Simulation summary

When chalcopyrite silver aluminium telluride (-0.8% uniaxial strain parallel to [110]) is calculated with r²SCAN (remark: without LO-TO splitting), the highest optical phonon frequency at Γ is 315 cm-1.

When WMnSr2O6 [I4/m] is calculated with PBEsol (remark: not the ground state; without LO-TO splitting), the highest optical phonon frequency at Γ is 662 cm-1. Experimentally, WMnSr2O6 (P21/c) has a highest zone-centre phonon of 830 cm⁻¹ (powder, Raman).

We ran AM05 on antiperovskite PbSr3O [Pm-3m] (+2% isotropic strain within the (110) plane) (remark: without LO-TO splitting) and found that its highest optical phonon frequency at Γ is 240 cm-1.

We ran HSE06 on InRhIrTi [I-4m2] (remark: without LO-TO splitting) and found that its highest optical phonon frequency at Γ is 247 cm-1.